Calculated properties

MgHg3S2O2 in P3m1 was studied in LDA, where its calculated E_gap equals 0.0 eV. Within PBEsol, cobalt arsenide sulfide (CoAsS) in P213 is found to have a calculated E_gap of 0.8 eV. In the lab, CoAsS (cobaltite, Pca21) shows a band gap of 0.6 eV (298 K). Cr3B4 in Immm was studied in r2SCAN+rVV10, where its calculated E_gap equals 0.0 eV. When it is measured, the band gap is 0 eV (metallic, no gap). Within PBEsol0, HfZrSi2O8 in I-4m2 is found to have a calculated E_gap of 7.3 eV. Within HSE06, an atomically thin sheet of Pb2Ge6S3Se5 is found to have a calculated E_gap of 1.4 eV. rock-salt CsBr in Fm-3m was studied in HSE06, where its calculated E_gap equals 5.7 eV. In experiments on CsBr (CsCl type, Pm-3m), the band gap is 7.3 eV (mostly low-temperature values). Within r2SCAN, an atomically thin sheet of SnGeO2 is found to have a calculated E_gap of 3.0 eV. The (0 1 0) surface plane of monoclinic hafnium(IV) oxide in P21/c (10.3 Å film) was studied in HSE06@PBE, where its calculated E_gap equals 3.3 eV. When bulk HfO2 (monoclinic, P21/c) is measured, the band gap is 6.0 eV (approximate). Within LDA, an atomically thin sheet of MoSeTe is found to have a calculated E_gap of 1.4 eV. Within PBE+D3, a (11-20) surface slab of Si5C (about 7 Å thick ({110} on the underlying cubic axes)) is found to have a calculated E_gap of 0.0 eV. Ag2BrCl in P4/mmm was studied in PBE, where its calculated E_gap equals 0.6 eV. Within r2SCAN, the (1 1 0) surface plane of β-cristobalite silicon(IV) oxide in I-42d (12.5 Å film) is found to have a calculated E_gap of 4.3 eV. In the lab, SiO2 (P3221) shows an optical gap of 8.5 eV (the onset of absorption, not the exciton's peak, at 80 K, by optical absorption, on a single crystal). The (1 1 0) surface plane of WMoSi4 in Imma (3.9 Å film) was studied in PBEsol, where its calculated E_gap equals 0.0 eV. Within HSE06, Sn2Ge2AsS2Cl in Pm is found to have a calculated E_gap of 0.6 eV. The (0001) surface of β-Si3N4 in P63/m (4.4 Å film) was studied in HSE06@PBE, where its calculated E_gap equals 2.7 eV. As measured, bulk Si3N4 (amorphous) has a band gap of 5.0 eV (298 K). A sheet of LiOH in P4/nmm (3 layers) was studied in r2SCAN+D4, where its calculated E_gap equals 4.6 eV. An atomically thin sheet of TiSnSSe3 in Pm (2 layers) was studied in rev-vdW-DF2, where its calculated E_gap equals 0.0 eV. Within r2SCAN, Ag2Ti2SiGe in Pmn21 is found to have a calculated E_gap of 0.0 eV. Within optB88-vdW, a sheet of 3R-WS2 in R3m (3 layers) is found to have a calculated E_gap of 1.1 eV. Experiment gives WS2 (R3m) an optical gap of 2.0 eV (nanostructure, 1 layer, 295 K, photoluminescence). Sb8Se5STe6 in P1 was studied in PBE+D3(BJ), where its calculated E_gap equals 0.2 eV. Within HSE06@PBE, the (010) surface of NaAlO2 in Pna21 (10.6 Å film) is found to have a calculated E_gap of 4.6 eV. Within HSE06@PBE, SrBaPbF6 in P3m1 is found to have a calculated E_gap of 6.2 eV. Within HSE06@PBE, 2H-molybdenum(IV) telluride in P63/mmc is found to have a calculated E_gap of 1.1 eV. In the lab, it shows a band gap of 1.0 eV (single crystal, resistivity versus temperature). Within rev-vdW-DF2, the (0 1 0) surface plane of MnP-type palladium monosilicide (6.9 Å film) is found to have a calculated E_gap of 0.0 eV. In experiments on bulk PdSi (B31, Pnma), the band gap is 0 eV (a metal, no gap). Within r2SCAN0, HfTi2Si3O12 in P1 is found to have a calculated E_gap of 7.0 eV. Within PBE0@PBE, the (010) surface of SnGeO4 in P21/c (7.0 Å film) is found to have a calculated E_gap of 3.9 eV. Within r2SCAN, a (001) surface slab of lead monosulfide (PbS) (about 15 Å thick, with Sn for the outermost Pb) is found to have a calculated E_gap of 0.7 eV. CaSnTe2 in P4/mmm was studied in TASK, where its calculated E_gap equals 0.6 eV. wurtzite silver monobromide in P63mc was studied in PBE0+D3(BJ), where its calculated E_gap equals 3.1 eV. In experiments on AgBr (Fm-3m), the band gap is 2.5 eV (powder, UV-vis diffuse reflectance). MgSiAsP in I212121 was studied in HSE06@PBE, where its calculated E_gap equals 1.8 eV. Within HSE06@PBE, AlGa3N4 in P-43m is found to have a calculated E_gap of 3.4 eV. Measurements on AlGa3N4 (alloy, P63mc) find a band gap of 3.95 eV (film, 106 nm, 300 K, spectroscopic ellipsometry). Within rev-vdW-DF2, the (10-11) surface plane of Li3Al2 in R-3m (11.1 Å film) is found to have a calculated E_gap of 0.0 eV.